Simulation summary

At the r2SCAN, Reuss's bound at 300 K level, Zr2ReIn [P4/mmm] shows a r2SCAN Reuss-averaged bulk modulus at 300 K of 125.1 GPa.
According to r2SCAN, Reuss's bound at 300 K, Nb3Si2 [P4/mbm, #127] has a r2SCAN Reuss-averaged bulk modulus at 300 K of 196.2 GPa.
At the r2SCAN+rVV10, Reuss's bound at 300 K level, Sc2BiTe [Pbcm, #57] shows a r2SCAN Reuss-averaged bulk modulus at 300 K of 63.2 GPa.
At the r2SCAN, Reuss's bound at 300 K level, Zr3Se [P42/n, #86] shows a r2SCAN Reuss-averaged bulk modulus at 300 K of 116.3 GPa.
At the r2SCAN, Reuss's bound at 300 K level, YAP (yttrium orthoaluminate) shows a r2SCAN Reuss-averaged bulk modulus at 300 K of 201.0 GPa. As measured, it has a bulk modulus of 200.4 GPa.
According to r2SCAN, Reuss's bound at 300 K, Ti6Ge5 [Ibam, #72] has a r2SCAN Reuss-averaged bulk modulus at 300 K of 131.8 GPa.
At the r2SCAN, Reuss's bound at 300 K level, spinel nickel germanate shows a r2SCAN Reuss-averaged bulk modulus at 300 K of 202.6 GPa. Experiment gives it a bulk modulus of 203 GPa.
At the r2SCAN, Reuss's bound at 300 K level, WGeAs [C2/m, #12] shows a r2SCAN Reuss-averaged bulk modulus at 300 K of 157.5 GPa.
According to r2SCAN, Reuss's bound at 300 K, C15 CaNi2 [Fd-3m, #227] has a r2SCAN Reuss-averaged bulk modulus at 300 K of 93.7 GPa.
At the r2SCAN, Reuss's bound at 300 K level, α-titanium [P63/mmc, #194] shows a r2SCAN Reuss-averaged bulk modulus at 300 K of 114.3 GPa. Experiment gives it a bulk modulus of 105 GPa (hexagonal).
According to r2SCAN+rVV10, Reuss's bound at 300 K, BaCuSn3 [I4mm, #107] has a r2SCAN Reuss-averaged bulk modulus at 300 K of 52.3 GPa.
At the r2SCAN, Reuss's bound at 300 K level, barium arsenate [R-3m, #166] shows a r2SCAN Reuss-averaged bulk modulus at 300 K of 71.0 GPa.
According to r2SCAN, Reuss's bound at 300 K, ZnBe2Te3 [Cc] has a r2SCAN Reuss-averaged bulk modulus at 300 K of 53.7 GPa.
According to r2SCAN+rVV10, Reuss's bound at 300 K, B6As [R-3m] has a r2SCAN Reuss-averaged bulk modulus at 300 K of 185.5 GPa. As measured, B6As (R-3m) has a bulk modulus of 150 GPa (powder, 300 K, synchrotron X-ray diffraction in a diamond anvil cell).
According to r2SCAN, Reuss's bound at 300 K, MgGaAlO4 [P4122, #91] has a r2SCAN Reuss-averaged bulk modulus at 300 K of 197.9 GPa.
According to r2SCAN+rVV10, Reuss's bound at 300 K, cubic Laves phase lanthanum dialuminide has a r2SCAN Reuss-averaged bulk modulus at 300 K of 68.8 GPa. When it is measured, the bulk modulus is 69 GPa.